Calculated properties

## MgSb$_{2}$O$_{6}$ (No. 149)
HSE06 hybrid DFT results
calculated direct gap E$_{g}$^dir: 2.77 eV
calculated density: 6.25 g/cm^3
energy above the convex hull of competing phases: 115 meV per atom
measured: MgSb2O6 (P42/mnm): optical gap 4.05 eV (the middle of three measurements from 3.86 to 4.3 eV, at an unstated temperature); MgSb2O6 (byströmite, P42/mnm): density 5.99 g/cm³ (calculated from X-ray cell)

## Pt$_{2}$Ge (No. 139)
DFT (PBEsol) results
formation energy from the elements: -0.4 eV atom⁻¹

## Zr$_{6}$CuBi$_{2}$ (No. 189)
DFT (PBEsol) results
formation energy from the elements: -0.4 eV atom⁻¹

## Ti$_{3}$O$_{5}$F (No. 123), wavelength: 633, thickness: 10
PBEsol, from the optical spectrum results
plasma frequency ω$_{p}$ of the free electrons: 3.54 eV

## ThFe$_{3}$Ni$_{2}$ (No. 191)
r2SCAN meta-GGA results
calculated energy gap: 0.0 eV

## Rb$_{2}$GeBr$_{2}$Cl$_{2}$ (No. 42)
r2SCAN+rVV10 results
formation energy from the elements: -1.6 eV atom⁻¹

## LaNiAsO (No. 129)
r2SCAN meta-GGA results
formation energy from the elements: -2.0 eV atom⁻¹

## LuPtAu (No. 107)
DFT (PBEsol) results
calculated density: 16.88 g/cm^3
density of states at the Fermi level: 0.44 per eV per atom

## NaMn$_{2}$SbSe (No. 99)
r2SCAN meta-GGA results
calculated density: 4.14 g/cm^3
energy above the convex hull of competing phases: 13 meV per atom
cohesive energy per atom: 3.20 eV atom⁻¹

## BiTaO$_{4}$ (No. 13)
HSE06 hybrid DFT results
calculated energy gap: 4.0 eV
measured: BiTaO4 (phase not stated): band gap 2.7 eV

## Pb$_{2}$OSe (No. 11)
r2SCAN+rVV10 results
average volume per atom: 24 Å³ per atom

## Rb2NiF6 (Fm-3m)
r2SCAN+rVV10 results
calculated Kane parameter E$_{p}$ for the transition across the lowest direct bandgap: 0.00 eV
calculated absorption onset relative to the band gap: 0.23 eV

## Mg$_{5}$InGa (No. 123), wavelength: 250, thickness: 10
DFT (PBEsol) results
lowest plasma energy E$_{p}$ over electric-field directions: 5.20 eV
ratio of the second-largest to the largest principal plasma energy: 1
reflectance R at λ = 250 nm: 85 %
plasmonic figure of merit −ε′/ε″ at 250 nm: 4.29
color coordinate L*: 92
color coordinate a*: -1

## Li$_{2}$Be(CN$_{2}$)$_{2}$ (No. 122)
HSE06 hybrid DFT results
low-frequency dielectric constant: 5

## Zn$_{2}$SeCl$_{2}$ (No. 119)
r2SCAN+rVV10 results
effective mass of electrons: 0.29 mₑ

## In$_{2}$S$_{3}$ (No. 141)
derived from perturbation theory for the dielectric response (r2SCAN) results
largest principal refractive index: 2.52
mean Born effective charge Z* of indium: 3.35 e

## rutile PtO$_{2}$ (No. 136)
rev-vdW-DF2 results
calculated density: 11.29 g/cm^3
energy above the convex hull of competing phases: 47 meV per atom
measured: PtO2 (phase not stated): density 10200 kg/m³ (298 K)

## Ti$_{2}$ZnC (No. 166)
DFT (PBEsol) results
magnetic moment per atom: 0.0 μ_B/atom

## NaCaNbS$_{4}$ (No. 62)
r2SCAN+rVV10 results
formation energy from the elements: -1.5 eV atom⁻¹

## Pa$_{2}$CN (No. 123)
r2SCAN meta-GGA results
formation energy from the elements: -1.2 eV atom⁻¹

## CsY$_{3}$Zn$_{4}$Te$_{2}$ (No. 166)
r2SCAN meta-GGA results
formation energy from the elements: -0.9 eV atom⁻¹

## InGa$_{2}$AlSb$_{4}$ (No. 31)
r2SCAN with spin-orbit coupling results
bandgap computed using r2SCAN with SOC: 0.31 eV

## Cs$_{2}$NaSbSe$_{4}$ (No. 121)
r2SCAN, of the electrons alone, at long wavelengths results
birefringence magnitude: 0.010
n: 2.085

## Bi$_{2}$TeS$_{2}$ (No. 160)
HSE06 hybrid DFT results
calculated direct gap E$_{g}$^dir: 1.36 eV

## CaBe$_{2}$P$_{2}$ (No. 164)
r2SCAN+rVV10 results
calculated energy gap: 1.0 eV

## LiNi$_{2}$Sn$_{3}$ (No. 187)
r2SCAN meta-GGA results
magnetic moment per atom: 0.0 μ_B/atom

## BaAl$_{2}$ (No. 227)
r2SCAN+rVV10 results
energy width of the hyperbolic regime: 0.00 eV
metric chroma (C*): 3
color coordinate L*: 80
color coordinate a*: 3
CIELAB b*: -2
lowest plasma energy E$_{p}$ over electric-field directions: 4.90 eV

## SrB$_{3}$C$_{3}$ (No. 223)
r2SCAN meta-GGA results
formation energy from the elements: 0.0 eV atom⁻¹

## ScSBr (No. 63)
r2SCAN with independent particles and HSE06's gap, where absorption reaches 1 per μm results
remark: by direct transitions alone, 0.17 eV above the indirect gap
absorption onset (α = 1 μm⁻¹): 3.39 eV

## TiSnO$_{4}$ (No. 7)
r2SCAN+rVV10 results
formation energy from the elements: -2.6 eV atom⁻¹

## CsNaAc$_{2}$O$_{4}$ (No. 156)
r2SCAN meta-GGA results
electronic contribution to the dielectric constant: 3.62
lowest optical phonon frequency ω$_{opt}$(Γ): 24 cm^-1
highest Γ-point phonon frequency including LO–TO splitting: 452 cm^-1
mean polar phonon frequency: 122 cm^-1
ionic part of the dielectric constant (ε$_{s}$ − ε$_{∞}$): 16.7

## Ba$_{3}$Ir$_{2}$B$_{2}$ (No. 140)
r2SCAN meta-GGA results
calculated density: 7.20 g/cm^3
energy above the convex hull of competing phases: 135 meV per atom
cohesive energy per atom: 5.00 eV atom⁻¹
density of states at the Fermi level: 0.56 per eV per atom